[PBE+D4] trigonal AlIn2N2As [P3m1, #156] (remark: without LO-TO splitting): maximum zone-center phonon frequency (no LO-TO splitting) = 581 cm^-1
[PBE] LaYAl2O6 [P4/mmm], +2.25% shear strain between [110] and [001]: calculated bandgap energy = 3.11 eV
[Stillinger-Weber (force field)] tetragonal HgCdTe2 [P-4m2, #115], under uniaxial strain of -1% in the [100] direction: minimum optical phonon frequency ω_min at the Γ point (imaginary modes negative) = 63.58 cm^-1
[PBE] trigonal Ga2InScO6 [P-3m1, #164], -3% (10-10) biaxial strain, out-of-plane dimension fixed: calculated bandgap energy = 2.61 eV
[MACE-MPA-0 (machine-learned potential)] tetragonal Ti2SrCaO6 [P4mm, #99], -1.5% (001) biaxial strain: energy relative to the unstrained structure = 3.468 meV/atom, ⟨σ∥⟩ (tension positive) = -2.298 GPa
[PBEsol] triclinic TiGeSi2N4O2 [P1, #1], under uniaxial strain of -2.4% in the [010] direction: calculated bandgap energy = 2.64 eV
[LDA] hexagonal PbCdPF [P-6m2, #187]: formation energy per atom = -0.64 eV/atom
[PET-OMAD-S (machine-learned potential)] wurtzite InSb, +1% (0001) biaxial strain (remark: without LO-TO splitting): maximum zone-center phonon frequency (no LO-TO splitting) = 170 cm^-1 [experiment: unstrained InSb (zincblende, F-43m): highest zone-centre phonon 179.6 cm⁻¹ (300 K, polarized micro-Raman)]
[PBE] Ni2PCl [P-4m2], +1% biaxial strain in the (001) plane: unit-cell parameter a = 3.140 Å, c-axis length = 6.544 Å, density = 4.730 g/cm^3, nearest-neighbor distance averaged over all atoms = 2.218 Å, shortest center-to-vertex distance in the Cl coordination polyhedron = 2.373 Å, longest Cl bond length in the first coordination shell = 2.373 Å
[HSE06] cubic CaCsBr3, P = 1.5 GPa: calculated bandgap energy = 5.66 eV
[PBEsol] hexagonal Ir6NbBaSi4 [P6/mmm, #191]: volume per atom = 16.2 Å^3/atom
[CHGNet 0.3.0 (machine-learned potential)] AlMn2B2 MAB phase, under uniaxial strain of +1.2% in the [100] direction: energy relative to the unstrained structure = 0.562 meV/atom, stress along the uniaxial loading direction (positive for tension) = 1.740 GPa